When Al5 Ga1 N6 (space group No. 12) is calculated with PET-OMAD-S (machine-learned potential), the compression modulus is 256 GPa.

When Al1 B1 N2 (0 1 0) (space group No. 8) (8.1 Å thick) is calculated with PBEsol, the average distance from each atom to its closest neighbor is 1.566 Å, the film thickness t from the outermost nuclear positions is 7.016 Å and the shortest interatomic contact is 1.438 Å.

We ran r2SCAN on the (100) surface of YMnAl (space group P4/nmm) (10.5 Å film) and found that its work function φ is 3.63 eV.

We ran optB88-vdW on a sheet of orthorhombic GeS (space group Pnma) (1 layer) and found that its formation energy per atom is -0.34 eV per atom.

We ran HSE06@PBE on a two-dimensional crystal of C1 Si1 (space group No. 187) (1L) and found that its valence band maximum below the vacuum level is 5.50 eV. Measurements on C1 Si1 (phase not stated) find an ionisation energy of 6.5 eV (approximate value).

When Co1 Fe1 Mn2 (1 1 0) (space group No. 216) (4.0 Å thick) is calculated with PBE, the average distance from each atom to its closest neighbor is 2.370 Å, the film thickness t from the outermost nuclear positions is 2.868 Å and the shortest interatomic contact is 2.254 Å.

When Co1 Ti1 (space group No. 123) is calculated with PBEsol (remark: doubtful), the Voigt–Reuss–Hill shear modulus is 53.54 GPa, the Hill-averaged Young's modulus is 146.2 GPa, the Poisson's ratio (Hill) is 0.365, the longitudinal sound velocity vl (polycrystalline) is 5.994 km s⁻¹, the polycrystalline transverse sound velocity is 2.762 km s⁻¹ and the θD from elastic constants is 397.8 K. Measurements on Co1 Ti1 (Pm-3m) find a shear modulus of 54 GPa, a Young's modulus of 143 GPa and a Debye temperature of 400 K (from elastic constants, quoted from Siethoff).

We ran HSE06@PBE on a (10-10) film of LiCl (about 14 Å thick) and found that its valence band maximum below the vacuum level is 8.53 eV.

We ran r2SCAN on the (10-10) surface of CoF3 (space group R-3c) (7.4 Å film) (remark: not the ground state) and found that its largest atomic spin magnetic moment is 3.104 μ_B.

When the (100) surface of SnSiO4 (space group Pmn21) (6.0 Å film) is calculated with PBEsol (remark: doubtful: the cells may differ in a second way, such as a distortion that only some of them made, so their differences needn't come from the stated change), the valence band maximum below the vacuum level is 7.32 eV.

When the (11-20) surface of CuPt-ordered InGaAs2 (space group R3m) (10.6 Å film) is calculated with r2SCAN, the electron affinity is 4.13 eV.

We ran WC on substitutional carbon on the nitrogen site (site 1 of 2) in Ga3 N2 P1 (space group No. 186) (25% C doping) and found that its DOS within ~0.4 eV of EF is 0.125 states/eV per atom.